Calculated properties

Task: estimate the DD-r2SCANH with spin-orbit coupling result for cubic perovskite HgCsF₃ (Pm3̄m).
Answer: computed E_gap 4.3 eV

Q: What does DFT-r2SCAN give for LuLiS₂ (R3̄m)?
A: The shear modulus is 35 GPa and the E-modulus is 87 GPa.

Q: What does DFT-HSE06 give for RuSeS (P2₁3)?
A: The computed direct band gap is 1.70 eV.

Q: What does DFT-PBE give for TbB₂C₂ (P4/mbm)?
A: The E_f is -0.4 eV/atom.

Task: estimate the r2SCAN+U result for CrVO4-type titanium(III) phosphate.
Answer: B_0 106 GPa
In experiments on TiPO4 (Cmcm), the bulk modulus is 72 GPa (single crystal, room-temperature X-ray diffraction under pressure).

Task: estimate the DFT-r2SCAN result for SrNa₄SI₄ (I4/mmm).
Answer: volume 32 Å³ per atom

Task: estimate the DFT-r2SCAN result for double perovskite MoCrCa₂O₆.
Answer: site magnetic moment (max.) 2.23 μ_B, magnetization 0.21 T, magnitude of the spin polarisation P at the Fermi energy 100 % and min(E_non-FM) − E_FM 33 meV per magnetic atom

Q: What does r2SCAN+U give for Fe₄CoMgO₈ (F4̄3m)?
A: The E_f is -1.8 eV/atom.